Formula; Symmetry; System; lab value; Functional; Remark; Result
SrIr2P2; P3221; -; -; HSE06; -; cell volume per atom 18.3 Å^3/atom
YMoN3; Ama2; -; -; HSE06; -; computed minimum direct band gap 2.326 eV
SSc₂Te; P6₃/mmc; -1.2% biaxial strain in the (0001) plane; -; PBEsol; -; "average DOS within approximately ±0.2 eV of the Fermi level 0.299 states/eV per atom; strain-induced change in total energy 2.684 meV per atom; average in-plane stress (tensile positive) -1.785 GPa"
GePSc₄Se₂; P2/m; -; -; HSE06; -; computed electronic band gap 0.00 eV
RuScTi; P6̄2m; -; -; HSE03; -; computed electronic band gap 0.00 eV
InPt₇; Fm3̄m; -; -; mBEEF; -; cell volume per atom 15.1 Å^3/atom
CsRb2AsF6; R3; on the lattice of CsRb2SbF6; -; PBEsol; without LO-TO splitting; highest-frequency Γ mode without LO–TO splitting 463 cm^-1
F₆GaInMn; P312; +3% biaxial strain in the (0001) plane; -; evGW0@r2SCAN; -; computed electronic band gap 6.88 eV
Si2CGe; Pmm2; -2.25% uniaxial strain along [010]; -; HSE06; doubtful; strain-induced change in total energy 5.628 meV per atom
CuNb₃Ru₄; I4/mmm; -2.4% biaxial strain in the (001) plane; -; PBEsol; -; "average DOS within approximately ±0.2 eV of the Fermi level 0.343 states/eV per atom; strain-induced change in total energy 19.48 meV per atom; average in-plane stress (tensile positive) -8.456 GPa"
AlCaGaS₂Se₂; P2₁; -1.6% biaxial strain in the (010) plane; -; LDA; -; "strain-induced change in total energy 1.999 meV per atom; average in-plane stress (tensile positive) -1.360 GPa"
wurtzite cadmium(II) selenide; P6₃mc; +1% uniaxial strain along [1-100]; unstrained CdSe (hexagonal, P63mc): band gap 1.75 eV; evGW@r2SCAN; -; computed electronic band gap 1.63 eV
RbMgCl₃ (rubidium magnesium trichloride); Pm3̄m; +0.5% biaxial strain in the (110) plane; -; r2SCAN; without LO-TO splitting; highest-frequency Γ mode without LO–TO splitting 266 cm^-1
VZn₂; P6/mmm; on the lattice of VCu2; -; HSE06; -; "average DOS within approximately ±0.2 eV of the Fermi level 0.216 states/eV per atom; spin polarization around the Fermi energy -2.10 %; max. atomic spin moment ms 2.190 Bohr magnetons"
4H-germanium; P6₃/mmc; -0.8% uniaxial strain along [11-20]; unstrained Ge (Fd-3m): volume 22.64 Å³/atom (298 K, diffraction); SG4; -; cell volume per atom 22.5 Å^3/atom
Al₃Cu₃NbTa; P4mm; +3% biaxial strain in the (001) plane, other dimensions held; -; PET-OMAD-S (machine-learned potential); -; softest optical mode frequency at q = 0 (negative if unstable) 92.42 cm^-1
As₃GeMg₂PPb; P1; -; -; PET-OMAD-S (machine-learned potential); -; cell volume per atom 26.0 Å^3/atom
C₆HfTa₄V; P3̄m1; -; -; HSE06; -; cell volume per atom 10.9 Å^3/atom
Rb2SnCd2Te4; C2/m; -; -; DSH; -; computed minimum direct band gap 2.122 eV
Hg₅S₂Se₂Te; R3m; -; -; TM; -; cell volume per atom 28.9 Å^3/atom
Br₂Sr₂Te; R3̄m; +2.25% uniaxial strain along [0001], other dimensions held; -; r2SCAN+D3(BJ); without LO-TO splitting; highest-frequency Γ mode without LO–TO splitting 161 cm^-1
Cl₈Hg₂PdRb₂; C2/m; -; -; HSE06; -; computed electronic band gap 3.37 eV
CdGeLi₂Se₂Te₂; Fmm2; -; -; PET-OMat-S+D3(BJ) (machine-learned potential); -; softest optical mode frequency at q = 0 (negative if unstable) 36.51 cm^-1
Br₄K₃Rb; Cmmm; -; -; r2SCAN; -; hole effective mass (harmonic mean over directions) 1.437 m0
Ba2As; I4/mmm; -; -; LDA; -; average DOS within approximately ±0.2 eV of the Fermi level 0.627 states/eV per atom
KO₆ScZr₂; Imm2; -; -; r2SCAN; -; hole effective mass (harmonic mean over directions) 1.288 m0
MgRh2Si; Fm-3m; -; -; HSE06; -; "average DOS within approximately ±0.2 eV of the Fermi level 0.185 states/eV per atom; mean Fermi velocity ⟨vF⟩ 6.769 10⁵ m/s"
HfS₅SeSn₂; P3m1; -; -; rVV10; -; formation energy -0.83 eV atom⁻¹
FeSi-type manganese silicide; -; -; volume 11.82 Å³/atom (diffraction); r2SCAN; -; cell volume per atom 11.8 Å^3/atom
CdSe₃TeZn₃; P3m1; +0.75% uniaxial strain along [11-20]; -; B1WC; -; computed minimum direct band gap 0.651 eV
AlCNb₂; R3̄m; +3% biaxial strain in the (0001) plane, other dimensions held; unstrained AlCNb2 (P63/mmc): band gap 0 eV (a metal, no gap); rMS-RPBEl; -; computed electronic band gap 0.00 eV
bromellite (beryllia); -; -; electronic permittivity 3 (optical dielectric constant), refractive index 1.72 (hexagonal, at 589 nm), size of the birefringence 0.015 (bromellite, at 589 nm); PBEsol; -; "softest optical mode frequency at q = 0 (negative if unstable) 323.7 cm^-1; mean clamped-ion dielectric constant 3.124; direction-averaged n(0) 1.767; extraordinary minus ordinary refractive index 0.019"